cubic Ba2ZnSeO6 [No. 225], under biaxial strain of -1.2% in the (001) plane by r2SCAN meta-GGA → lowest optical phonon at the zone centre (negative if imaginary) 85.37 cm⁻¹
orthorhombic Li2GeS3 [No. 44] by DFT (PBEsol) → static dielectric constant 8
Ga7AlSe8 [P3m1] by HSE06+D3(BJ) → calculated smallest direct gap 1.938 eV, hole mass (harmonic mean over directions) 0.318 m_e
La2AgCu3 [Pmm2] by DFT (PBEsol) → longitudinal speed of sound in a polycrystal 3.583 km/s, transverse speed of sound in a polycrystal 1.588 km/s, elastic Debye temperature 193.8 K
orthorhombic YNiB2 [No. 38] by HSE06 hybrid DFT (remark: without LO-TO splitting) → highest zone-center phonon 1038 cm-1
rhombohedral Y2Sc3In2N7 [No. 160], under biaxial strain of -1.5% in the (0001) plane by DFT (PBEsol) (remark: without LO-TO splitting) → highest zone-center phonon 619 cm-1
tetragonal SnSi2 [No. 141], under biaxial strain of -0.75% in the (001) plane by GFN1-xTB (tight binding) → volume 25 Å³/atom
tetragonal ordered Al2CS0.5Se0.5 [No. 82], strained +3.6% in shear between [100] and [001] by GW (G₀W₀@r2SCAN) → calculated band gap 2.4 eV
tetragonal MgNiO2 [No. 141] by HSEsol (remark: not the ground state) → largest spin moment on one atom 1.733 μB
orthorhombic RbInSe [No. 63], +2% [010] uniaxial strain, lateral dimensions fixed by DFT (PBEsol) → energy relative to the unstrained cell 1.703 meV/atom, uniaxial stress, positive in tension 0.783 GPa
MoPt2-type VPt2, +2% (001) biaxial strain, out-of-plane dimension fixed by MEAM (force field) (remark: without LO-TO splitting) → highest zone-center phonon 308 cm-1
rhombohedral ordered Ba0.8Ca0.2Se [No. 166] by r2SCAN+SOC → calculated band gap 2.2 eV
monoclinic BiSb3S6 [No. 8] by optB86b-vdW → calculated smallest direct gap 0.587 eV
hexagonal CeLiGe [No. 194] by rev-vdW-DF2 → magnetic moment 0.3 μB/atom
tetragonal Sr2PtSe [No. 123] by DFT (PBEsol) → shear modulus (Hill average) 24.96 GPa, Young's modulus (Hill average) 63.62 GPa, elastic constant C11 77.87 GPa, elastic constant C12 47.39 GPa, elastic constant C13 16.02 GPa
SrAlLaIn [P4mm] by HSE06 hybrid DFT → formation energy -0.4 eV/atom
KTlInBr3 [Imm2] by DFT (PBEsol) → highest zone-centre vibration of the computed cell 122.9 cm⁻¹, energy of mixing from KTl2Br3 and KIn2Br3 in the Immm structure 0.103 meV/atom
cubic ZrAuAl [No. 216], under biaxial strain of +1% in the (001) plane by EAM (force field) → volume 23 Å³/atom
monoclinic BeZn3SeTe3 [No. 8] by DFT-LDA → electron effective mass 0.12 m_e
hexagonal Hf5TiS6 [No. 189], under biaxial strain of +1% in the (0001) plane by r2SCAN-L → volume 17 Å³/atom
rhombohedral Sn2Pb3SeTe4 [No. 160] by HSE06 hybrid DFT → calculated smallest direct gap 0.783 eV
rhombohedral K3AuSe2 [No. 167] by WC (remark: doubtful: it includes the strain energy of another functional's geometry) → formation energy -0.9 eV/atom
monoclinic ScGa2Cu3O6 [No. 12] by PET-MAD-S 1.6 (machine-learned potential) → bulk modulus 159 GPa
cubic CaPdAg4 [No. 216] by DFT (PBEsol) → density of states within about 0.2 eV of the Fermi level 0.260 states/eV per atom, shear modulus (Hill average) 35.72 GPa, Young's modulus (Hill average) 95.25 GPa, elastic constant C11 131.9 GPa, elastic constant C12 76.75 GPa, elastic constant C44 42.47 GPa
monoclinic RbSbO2 [No. 15] by vdW-DF2 → volume 22 Å³/atom
orthorhombic TaTiMo2P4 [No. 25] by DFT (PBEsol) → lowest optical phonon at the zone centre (negative if imaginary) 125.3 cm⁻¹, electron-phonon coupling constant λ 0.190, electrons' mean free path at 300 K 10.79 nm
Cs2AgRhCl6 [Fm-3m] by HISS+SOC → calculated band gap 3.0 eV
WPtAg [P4/nmm], +2.4% biaxial strain in the (001) plane by r2SCAN+D3(BJ)-ATM+SOC → density of states within about 0.2 eV of the Fermi level 0.391 states/eV per atom, energy relative to the unstrained cell 19.89 meV/atom, mean in-plane stress, positive in tension 7.908 GPa
tetragonal MgNi2Ga [No. 123], same cell size and shape as MgPd2Ga by PBEsol+DMFT → largest lasting moment of a d shell in the paramagnet 0.114 μB, largest instantaneous moment of a d shell 0.956 μB, mass enhancement of the quasiparticles 1.474
monoclinic Li2SnPbBr6 [No. 6] by optB88-vdW → formation energy -1.4 eV/atom
trigonal V2Ru [No. 164] by HSE06 hybrid DFT → bulk modulus 270 GPa
Sr2Sb2O7 [Imma], -2.4% biaxial strain in the (001) plane, other dimensions held by HSE06 hybrid DFT → calculated band gap 3.7 eV [lab value: unstrained Sr2Sb2O7 (Imma): band gap 3.86 eV (powder, UV-vis diffuse reflectance)]